- CrVO4-type PVO4, spins alternating (001) planes: PBE volume per atom 11.1 Å³/atom; vs lab value: PVO4 (Cmcm): volume = 10.65 Å³/atom (diffraction)
- Pb2Ge2Se3Te3 (Cm), -3% biaxial strain in the (001) plane: LDA volume per atom 25.9 Å³/atom
- ordered AlP0.25As0.5Sb0.25 (Amm2, No. 38): SevenNet-l3i5+D3(BJ) (machine-learned potential) volume per atom 23.7 Å³/atom
- strontium copper antimonide SrCu2Sb2 (P-3m1, No. 164): r²SCAN volume per atom 24.7 Å³/atom
- HfTiN2 (P4/mmm): LAK volume per atom 10.9 Å³/atom
- AuSbAsCl (P3m1, No. 156), at 2 GPa: PBE volume per atom 22.9 Å³/atom
- yttrium orthoaluminate (R-3c, No. 167): PBEsol volume per atom 10.0 Å³/atom; vs lab value: YAlO3 (P63/mmc): volume = 12.34 Å³/atom (diffraction)
- magnesium cadmium zinc oxide Mg2Cd2Zn3O7 (R3m, No. 160): SevenNet-0+D3(BJ) (machine-learned potential) volume per atom 13.3 Å³/atom
- indium monotelluride (R3m, No. 160), at 1.5 GPa: PBE+D3(BJ) volume per atom 33.4 Å³/atom; vs lab value: InTe (Fm-3m) at ambient pressure: volume = 29.22 Å³/atom (diffraction)
- scandium tantalate (P-4m2, No. 115), at 3 GPa: PBEsol volume per atom 10.3 Å³/atom
- ordered Ge0.5Si2Sn0.5C2 (R3m, No. 160), +1.6% biaxial strain in the (0001) plane: SevenNet-0 (machine-learned potential) volume per atom 13.7 Å³/atom
- Mg5Au intermetallic (R32, No. 155): LAK volume per atom 20.1 Å³/atom
- Pb4SnS4Te (R3m, No. 160), +3% uniaxial strain along [010]: PET-OMat-S (machine-learned potential) volume per atom 28.4 Å³/atom
- rock-salt lead selenide (Fm-3m, No. 225): PET-OMat-S (machine-learned potential) volume per atom 30.0 Å³/atom; vs lab value: volume = 28.71 Å³/atom (diffraction)
- kyanite (Al2SiO5) (P-1): r²SCAN volume per atom 9.2 Å³/atom; vs lab value: volume = 9.13 Å³/atom (diffraction)
- B20 nickel monosilicide, -4.5% uniaxial strain along [111]: PBE volume per atom 11.4 Å³/atom; vs lab value: unstrained NiSi (Pnma): volume = 12.15 Å³/atom (diffraction)